* Y5ZrN6 (space group C2/m), (010) surface, 15.3 Å film: HSE06 calculated band gap 0.00 eV
* tin titanium oxide Sn₂TiO₄ (space group P4₂/mbc, No. 135), Sn-site Se, 1-in-8 replacement: LDA calculated widest gap near the Fermi level 0.746 eV, calculated gap between filled and empty levels 0.746 eV; vs experimental value: Sn2TiO4 (P42/mbc): optical gap = 1.5 eV (roughly, the onset of the photovoltage, at an unstated temperature, by surface photovoltage spectroscopy, on a powder)
* Ti7As2S2 (space group Imm2), neutral S vacancy, 33-atom cell, from the pure elements: HSE06 (remark: doubtful: it includes the strain energy of another functional's geometry) formation energy 4.72 eV
* SnTaVS6 (space group Cm): OFR2 (remark: doubtful: it includes the strain energy of another functional's geometry) formation energy -0.87 eV per atom
* Mg2MnGaN4 (space group Pmn21), (110) surface, 8.5 Å film: r2SCAN largest spin moment on one atom 1.711 μB
* Ti-Ir-Rh-In compound TiIrRhIn (space group I4̄m2, No. 119), Ti-site Sc, 1-in-8 replacement: r2SCAN density of states within about 0.4 eV of the Fermi level 0.295 states/eV per atom
* palladium telluride Pd₃Te, (110)-oriented slab, slab thickness of about 14 Å: HSEsol calculated band gap 0.00 eV
* Co2CrS4 (space group P-42m): rVV10 density 3.724 g/cm³, mean distance to the nearest neighbour 2.168 Å, lattice constant a 5.192 Å, lattice constant c 4.932 Å, mean distance from Co to its 4 nearest neighbours 2.188 Å
* Fe-Pd-Au compound Fe₂Pd₃Au (space group P4/mmm, No. 123), (110) facet, 5.8 Å thick: LDA largest spin moment on one atom 3.287 μB
* wolframite-type GaTaO4 (space group P2/c), Cr substituting for Ta, 1 in 8: r2SCAN+rVV10 net spin moment of the cell 1 μB, largest spin moment on one atom 0.883 μB
* Pt-Pd-Ga compound PtPd₃Ga₄ (space group R3, No. 146), neutral Pt-site vacancy, periodic cell with 32 atoms: HSE06 density of states within about 0.4 eV of the Fermi level 0.239 states/eV per atom
* Mg-Zr-Co compound MgZrCo₄ (space group F4̄3m, No. 216): PBEsol density of states within about 0.4 eV of the Fermi level 1.212 states/eV per atom, spin polarisation near the Fermi level -42.66 %, largest spin moment on one atom 0.888 μB
* mercury zinc sulfide Hg₂ZnS₃ (space group Cmc2₁, No. 36), (010) facet, 3.5 Å thick: HSE06 surface energy 0.17 J/m²
* hafnium titanium phosphide HfTi₃P₂ (space group I4mm, No. 107): PBEsol bulk modulus 167 GPa
* tantalum vanadium molybdenum oxide TaVMo₂O₁₁ (space group R3m, No. 160): r2SCAN+D3(BJ) formation energy -2.38 eV per atom
* Pd3Ni (space group I4/mmm), (100) surface, 3.8 Å film: PBEsol surface energy 1.95 J/m²